Computed values

Formula; Symmetry; System; experimental value; Theory; Remark; Result
YNiSb; P63/mmc; -; -; PBEsol; without LO-TO splitting; ω_max(Γ) 250 1/cm
LiNaMoO4; I-4, tetragonal; -; -; BEEF-vdW; doubtful; directional harmonic mean hole mass ⟨1/mh*⟩⁻¹ 7.003 mₑ
VZnBr4; C2/m, monoclinic; -; -; HSE06+D3(BJ); not the ground state; lowest optical-branch frequency at the BZ center (negative for an imaginary mode) 75.31 1/cm
LiBa4AuC2O10; I-42m, tetragonal; -; -; HSE06; -; enthalpy of formation -2.14 eV atom⁻¹
In6GaAs3Sb4; Cm, monoclinic; at p = 1 GPa; -; PBEsol; without LO-TO splitting; ω_max(Γ) 235 1/cm
HgZnSTe; I212121, orthorhombic; +0.75% uniaxial strain parallel to [001]; -; LDA; -; computed minimum direct band gap 0.270 eV
RuPt3; P4/mmm; -; -; N12-SX; -; electronic DOS in a window of about ±0.2 eV centered on the Fermi energy 0.716 states/eV per atom
L12 TiPt3; -; at p = 4 GPa; TiPt3 (Pm-3m) at ambient pressure: volume 14.80 Å³/atom (diffraction); r2SCAN+rVV10; -; average volume per atom 14.8 Å³/atom
SrAgAsO4; Cmcm, orthorhombic; -; -; r2SCAN+D4; -; average volume per atom 15.0 Å³/atom
Sr2GeAl7; P-4m2, tetragonal; -; -; HSE12; -; electronic DOS in a window of about ±0.2 eV centered on the Fermi energy 0.197 states/eV per atom
BaAgZn2Ga; Imm2, orthorhombic; at p = 2 GPa; -; vdW-DF2; -; electronic DOS in a window of about ±0.2 eV centered on the Fermi energy 0.556 states/eV per atom
Hf3VCN2; I4mm, tetragonal; -; -; optB88-vdW; doubtful: it includes the strain energy of another functional's geometry; enthalpy of formation -1.34 eV atom⁻¹
KNaTeCl6; P312, trigonal; -; -; PET-OMAD-S (machine-learned potential); -; bulk modulus 10 GPa
Cs2PbBrI3; Immm, orthorhombic; (001) plane strained biaxially by +0.8%; -; r²SCAN; -; average volume per atom 52.3 Å³/atom
Mo3SSe4Te; Cm, monoclinic; under biaxial strain of -3.6% in the (100) plane, other dimensions fixed; -; HSE06+D3(BJ); -; computed Eg 1.28 eV
CsCuCl2; P4/nmm; -; -; PBEsol; doubtful; directional harmonic mean hole mass ⟨1/mh*⟩⁻¹ 2.092 mₑ